DFT results

## ordered KCl0.6Br0.4(11-20) (R-3m), 4.5 Å thick
AM05 results
electron affinity: 0.54 eV

## rhombohedral germanium(II) selenide (R3m), two-dimensional (2D) nanosheet, number of layers: 1
vdW-DF-C09 results
remark: doubtful
electron affinity: 3.65 eV
lab value: GeSe (Pnma): electron affinity = 4.27 eV (ionisation energy less the band gap)

## wurtzite CdS (P63mc), (11-20) surface, 8.4 Å film
PBE+D4 results
electron affinity: 4.28 eV
lab value: CdS (P63mc): electron affinity = 4.5 eV